Simulation summary

## RaLaMn2O6 (P4/mmm)
r2SCAN+U results
bulk modulus B0: 168 GPa

## ε-iron oxyhydroxide
r2SCAN+U results
bulk modulus B0: 145 GPa
measured: bulk modulus = 135 GPa (synchrotron X-ray diffraction)

## inverse perovskite Ba3PbO (Pm-3m)
r2SCAN+rVV10 results
bulk modulus B0: 41 GPa

## MgMn6Sn6 (P6/mmm)
r2SCAN results
bulk modulus B0: 63 GPa

## calcium diantimonide (C2/m)
r2SCAN+rVV10 results
bulk modulus B0: 41 GPa
measured: CaSb2 (P21/m): bulk modulus = 34.7 GPa (powder, synchrotron X-ray diffraction in a diamond anvil cell)

## Al7Fe9O24 (P1)
r2SCAN+U results
bulk modulus B0: 198 GPa

## In2AuZr5 (P4/mmm)
PBEsol results
bulk modulus B0: 113 GPa

## Hf2CsTe6 (Immm)
r2SCAN+rVV10 results
bulk modulus B0: 38 GPa

## antimonselite (antimony selenide)
r2SCAN+rVV10 results
bulk modulus B0: 26 GPa
measured: bulk modulus = 30 GPa (powder, pressure-volume equation of state)

## Ga6YLu (P6_3/mmc)
r2SCAN results
bulk modulus B0: 77 GPa

## Cd2K3SbO6 (C2/m)
r2SCAN results
bulk modulus B0: 90 GPa

## CrTiTe4 (C2/m)
r2SCAN results
bulk modulus B0: 25 GPa

## Pt3MnO6 (Cmmm)
r2SCAN+U results
bulk modulus B0: 217 GPa

## YHfZr2N4 (R3m)
r2SCAN results
bulk modulus B0: 242 GPa

## PdBiS (P2_13)
r2SCAN results
bulk modulus B0: 91 GPa

## BiPt2Ho5 (I4/mcm)
r2SCAN+rVV10 results
bulk modulus B0: 75 GPa